Computed values

| Formula | Symmetry | System | lab value | Method | Remark | Result |
|---|---|---|---|---|---|---|
| Ag$_{2}$KS$_{4}$Ta | I-42m, tetragonal | - | - | PBE | doubtful | static relative permittivity 12.0 |
| zinc blende CdTe | F-43m, cubic | - | band gap 1.5 eV (bulk) | B3LYP | - | calculated band gap E$_{g}$ 1.54 eV |
| cubic perovskite O$_{3}$SrTi | - | - | formation enthalpy -3.491 eV/atom (cubic) | PBEsol | - | E$_{f}$ -3.28 eV atom⁻¹ |
| CaGa$_{2}$Sb$_{2}$ | R-3m, rhombohedral | - | - | LDA | - | density of states within about 0.2 eV of the Fermi energy 0.078 states/eV per atom |
| Co$_{2}$NiRu | P4/mmm, tetragonal | - | - | WC | - | magnetic moment per atom 1.01 μ_B/atom |
| Se$_{2}$V | P-3m1, trigonal | - | - | LDA | - | density of states within about 0.2 eV of the Fermi energy 0.802 states/eV per atom; average electron speed at the Fermi level 3.042 10⁵ m/s; maximum local spin moment 0.000 μB |
| 1T-RhTe2 | P-3m1 | - | - | PET-MAD-S 1.6 (machine-learned potential) | - | lowest q = 0 optical phonon frequency ν$_{opt}$ (minus sign if imaginary) 104.5 cm⁻¹ |
| Ni3Fe | R-3m | +1.5% biaxial strain in the (0001) plane | unstrained Ni3Fe (Cu3Au type, Pm-3m): saturation moment per atom 1.2 μB (ordered, approximate) | PW91 | - | magnetic moment per atom 1.14 μ_B/atom |
| Fe$_{9}$PdPt$_{2}$ | P4/mmm, tetragonal | +4.5% biaxial strain in the (100) plane | - | PBE | - | average volume per atom 13.1 Å^3/atom |
| B4 OZn | - | - | volume 11.90 Å³/atom (293 K, diffraction) | WC | - | average volume per atom 11.9 Å^3/atom |
| AlIn$_{5}$P$_{6}$ | Immm, orthorhombic | - | - | PET-OMat-S (machine-learned potential) | - | average volume per atom 21.2 Å^3/atom |
| Co$_{3}$Cu$_{3}$Sn$_{2}$ | Pmm2, orthorhombic | +2.4% uniaxial strain along [100] | - | PBEsol | - | density of states within about 0.2 eV of the Fermi energy 0.977 states/eV per atom; degree of spin polarisation around E$_{F}$ -48.84 %; maximum local spin moment 1.057 μB; elastic strain energy 4.214 meV atom⁻¹; stress along the uniaxial loading direction (positive for tension) 4.142 GPa |